DFT results

## Zn$_4$Pd$_3$Mn [P4/mmm]
DFT (r2SCAN) results
net moment: 0.40 μB/atom

## C$_{16}$H$_6$Cl$_2$N$_4$ [P2$_1$/c], external pressure of 2 GPa
DFT (r2SCAN) results
mean electron mass: 1.89 m_e

## Pt5PdS12 [C2/m], +0.8% uniaxial strain along [100]
r²SCAN+rVV10 results
calculated band gap: 0.78 eV

## NiPdCo [Imm2]
EAM (force field) results
volume: 12.5 Å³/atom

## In$_2$Ir$_2$Rh$_4$BC [I4/mmm]
PET-OMat-S (machine-learned potential) results
energy of formation: -0.18 eV/atom

## NiIr$_2$Si$_2$ [P3m1]
LAK results
density of states within about 0.2 eV of the Fermi level: 0.658 states/eV per atom

## Co$_6$RhPt$_3$ [P3m1]
DFT (r2SCAN) results
net moment: 1.31 μB/atom

## Al$_{12}$Ru$_3$Fe [Amm2], under biaxial strain of -1.5% in the (001) plane
DFT (PBEsol) results
energy relative to the unstrained cell: 5.756 meV/atom
mean in-plane stress, positive in tension: -3.663 GPa

## Al$_3$Ni [Pmmm]
PBEsol+DMFT results
largest lasting moment of a d shell in the paramagnet: 0.039 μB
largest instantaneous moment of a d shell: 0.980 μB
mass enhancement of the quasiparticles: 1.099

## TiSHCl [R3m], under biaxial strain of -0.8% in the (0001) plane
r²SCAN+D3(BJ) results
mean electron mass: 1.53 m_e

## Fe$_3$Mn$_{13}$ [Amm2], under biaxial strain of -1.2% in the (100) plane
MEAM (force field) results
volume: 12.3 Å³/atom

## Ta$_3$W$_2$C$_5$ [R-3m], at the lattice parameters of W$_2$Zr$_3$C$_5$
AM05 results
calculated band gap: 0.00 eV

## Mn$_3$HgSe$_3$Te [P3m1]
WC results
remark: not the ground state
largest spin moment on one atom: 4.285 μB

## Cu$_3$V [Pm-3m]
r²SCAN+rVV10 results
volume: 12.5 Å³/atom

## Zn5Mn2Sb [I4mm]
hybrid DFT (HSE06) results
remark: not the ground state
density of states within about 0.2 eV of the Fermi level: 0.370 states/eV per atom
largest spin moment on one atom: 4.284 μB

## Bi$_2$S$_3$ [P31c], under biaxial strain of -0.8% in the (0001) plane
hybrid DFT (HSE06) results
mean electron mass: 0.25 m_e
measured: Bi2S3 (Pnma): electron mass = 0.76 m_e (polycrystal, 3.4e+19 carriers per cm³, 295 K)